Computed values

Calculations on hexagonal Na in P6_3/mmc, #194 with PET-OMAD-S (machine-learned potential) yield a cell volume per atom of 36.4 Å3/atom. In experiments on Na (P63/mmc), the volume is 37.81 Å³/atom (5 K, diffraction).